Calculated properties

When FeTa₂W (P4/mmm) (spins antiparallel between neighbouring (001) planes) is calculated with HISS, the calculated bandgap is 0.00 eV.

When AlFe₄Si₂V (R3m) ([0001] axis strained uniaxially by -1.6%) is calculated with r2SCAN, the near-Fermi-level density of states (DOS, window half-width ≈ 0.4 eV) is 0.404 states/eV per atom, the E(ε) − E(0) is 3.504 meV per atom and the uniaxial stress (tension positive) is -6.619 GPa.

When Pt₅Rh₂ (C2/m) is calculated with r2SCAN, the a-axis length is 8.727 Å, the b-axis length is 3.904 Å, the lattice parameter c is 6.184 Å, the volumetric mass density is 18.82 g/cm^3, the average nearest-neighbor distance is 2.731 Å and the conventional unit cell angle β is 98.25 deg.

We ran r²SCAN+rVV10 on MgO and found that its electron band mass is 0.36 mₑ.

When AtCN (R3m) (keeping the CIN lattice) is calculated with HSE06+D3, the calculated bandgap is 5.04 eV.

We ran PBEsol on Ge₂PdTa₂ (C2/m) and found that its E_form is -0.31 eV atom⁻¹.

We ran vdW-DF2 on Al₂Cu₃Pt₂ (R3m) and found that its near-Fermi-level density of states (DOS, window half-width ≈ 0.2 eV) is 0.406 states/eV per atom.

When SrCa5Se6 (C2/m) is calculated with HSE06, the a-axis length is 7.350 Å, the b-axis length is 12.73 Å, the lattice parameter c is 7.349 Å, the volumetric mass density is 3.902 g/cm^3, the average nearest-neighbor distance is 2.961 Å and the conventional unit cell angle β is 109.5 deg.

When Au₃TaTe₄ (P4̄2m) (+1% equibiaxial strain in (001)) is calculated with r2SCAN, the volume is 29.2 Å^3/atom.

We ran rev-vdW-DF2 on HfSiO4 (I41/amd) and found that its calculated lowest direct band-gap energy E_dir is 5.801 eV.

When GeNH6F (R3m) is calculated with TASK, the electron band mass is 0.59 mₑ.

When Co₃FePd (Imm2) is calculated with SCAN+rVV10 (remark: doubtful: it includes the strain energy of another functional's geometry), the E_form is -0.02 eV atom⁻¹.

When Se₇Sr₃V₂ (I4/mmm) (at 4.5 GPa) is calculated with PBEsol, the a-axis length is 4.632 Å, the lattice parameter c is 25.53 Å, the volumetric mass density is 5.562 g/cm^3, the average nearest-neighbor distance is 2.574 Å, the min. V–1NN distance is 2.351 Å and the maximum first-shell V–neighbour separation r_max is 2.401 Å.

We ran PBEsol on MoN (P6₃/mmc) (-1.5% equibiaxial strain in (112̄0)) and found that its volume is 9.6 Å^3/atom. In experiments on unstrained MoN (P63mc), the volume is 10.01 Å³/atom (diffraction).

We ran DD-r²SCANH on Ag₂AlF₆Na (Fm3̄m) (at 4.5 GPa) and found that its calculated bandgap is 6.67 eV.

When Co₅Ta₄ (I4/mmm) is calculated with EAM (force field), the bulk elastic modulus is 207 GPa.

We ran WC on YTaN2O (P4mm) (remark: doubtful: it relaxed to a cell whose proportions differ from the given one's by over 8%) and found that its m_h* (harmonic average over directions) is 0.402 mₑ.

When Fe₃Ir₈ (C2/m) is calculated with HSE06 (remark: doubtful: it includes the strain energy of another functional's geometry), the E_form is -0.14 eV atom⁻¹.

When CoFe₃MnPt (Pmm2) is calculated with TM (remark: doubtful: it includes the strain energy of another functional's geometry), the E_form is -0.02 eV atom⁻¹.

We ran GFN1-xTB (tight binding) on 3R-NbS₂ (at 2 GPa) and found that its volume is 15.4 Å^3/atom.

We ran SevenNet-0 (machine-learned potential) on AsC₂Hf₄Se (P6̄m2) (-1.5% equibiaxial strain in (0001)) and found that its E(ε) − E(0) is 5.410 meV per atom and its average in-plane stress (σ_xx + σ_yy)/2 (tensile > 0) is -3.651 GPa.

When PbIn2SnO6 (R-3) is calculated with LDA, the electron band mass is 0.28 mₑ.

When Bi₂SnZn (Pmmn) ([001] axis strained uniaxially by -1%) is calculated with r2SCAN, the a-axis length is 3.437 Å, the b-axis length is 6.090 Å, the lattice parameter c is 10.49 Å, the volumetric mass density is 9.110 g/cm^3, the average nearest-neighbor distance is 2.992 Å and the min. Zn–1NN distance is 2.959 Å.

We ran HSE06 on AgCsPRb (P2₁/m) and found that its E_form is -0.33 eV atom⁻¹.

We ran r2SCAN on rhombohedral AlBiO₃ (R3c) (-0.5% equibiaxial strain in (112̄0)) and found that its E(ε) − E(0) is 0.628 meV per atom and its average in-plane stress (σ_xx + σ_yy)/2 (tensile > 0) is -1.476 GPa.

When LaZr (Pm3̄m) (keeping the LaIn lattice) is calculated with HSE06, the near-Fermi-level density of states (DOS, window half-width ≈ 0.2 eV) is 1.083 states/eV per atom and the average electron speed at the Fermi level is 3.302 10⁵ m/s.

When GaAl4N5 (Imm2) is calculated with PET-OMAD-S (machine-learned potential) (remark: without LO-TO splitting), the highest phonon wavenumber at q = 0 (without LO–TO splitting) is 769 1/cm.

We ran MGGAC on AlAsB₅N₅ (P6̄m2) (keeping the AlB₅N₅P lattice) and found that its calculated bandgap is 0.00 eV.

When Ga₂SeTe (P6̄m2) (33% unlike-species pairs, P6̄m2 ordering) is calculated with HSE06+D3, the volume is 27.9 Å^3/atom.

We ran WC on InOSc₃ (Pm3̄m) ([111] axis strained uniaxially by +1.5%) and found that its near-Fermi-level density of states (DOS, window half-width ≈ 0.2 eV) is 0.690 states/eV per atom.

We ran LDA on CuInMn₂Te₄ (I4̄2m) and found that its magnetization M is 0.00 Bohr magnetons per atom.

We ran HSE12s on Al₃As₂BSb₂ (Cmm2) and found that its calculated lowest direct band-gap energy E_dir is 0.765 eV.